Compound, Space group, Functional, Calculated band gap [eV], measured
Ca2NiOsO6, P21/c, r²SCANh, 0.74, "band gap 0.33 eV (polycrystal, transport gap from activated four-probe dc conductivity)"